[r²SCAN+rVV10] PbSn3Se4 in #6: volume = 27.2 Å³/atom
[PET-OMAD-S (machine-learned potential)] Na2CdSiSe2S2 in #5: volume = 21.8 Å³/atom
[DFT (r2SCAN)] Sc5Pd4Al in #123: volume = 18.2 Å³/atom
[PET-OMat-S (machine-learned potential)] nickel bismuthide in #63: volume = 19.1 Å³/atom
[PET-OMat-S (machine-learned potential)] AgCuAl2Se4 in #121: volume = 23.6 Å³/atom
[r²SCAN+rVV10] Sc2SeS in #160: volume = 18.8 Å³/atom
[PET-OMAD-S (machine-learned potential)] Ca3Ga2O6 in #139: volume = 12.2 Å³/atom
[DFT-PBEsol] Rb8SeSTe2 in #10: volume = 44.6 Å³/atom
[rev-vdW-DF2] HfSn2PtSe8 in Cm: volume = 25.6 Å³/atom
[DFT-PBEsol] Zr3Hf2TiPd6 in #65: volume = 17.5 Å³/atom
[DFT (r2SCAN)] Ca3Au2AgIn3 in #189: volume = 23.7 Å³/atom
[DFT-PBEsol] Zr2Nb2Ru in R3m: volume = 17.8 Å³/atom
[DFT-PBEsol] GeSiCSn in #25: volume = 18.2 Å³/atom
[DFT-PBEsol] V3Cr3Pd2 in #155: volume = 12.9 Å³/atom
[TM] Y4SiPTeSe in #10: volume = 24.8 Å³/atom
[PET-OMat-S (machine-learned potential)] ScMn3Ni6Cu6 in #146: volume = 12.5 Å³/atom
[PET-OMAD-S (machine-learned potential)] Sc3CP in #63: volume = 16.1 Å³/atom
[DFT-PBEsol] scheelite SrWO4 in I41/a: volume = 14.4 Å³/atom
[MACE-MPA-0 (machine-learned potential)] orthorhombic LaInO3 in Pnma: volume = 14.4 Å³/atom; vs experimental value: volume = 13.97 Å³/atom (295 K, diffraction)
[DFT (LDA)] ZnSe2 in Fm-3m: volume = 20.8 Å³/atom
[DFT-PBEsol] LaY2Ag3 in #123: volume = 24.0 Å³/atom
[r²SCAN+D3(BJ)+SOC] ScIn3AlN5 in Imm2: volume = 14.1 Å³/atom
[DFT-PBEsol] CaGa4 in C2/m: volume = 19.6 Å³/atom
[SevenNet-l3i5 (machine-learned potential)] HfZr2Ru9C3 in #164: volume = 13.8 Å³/atom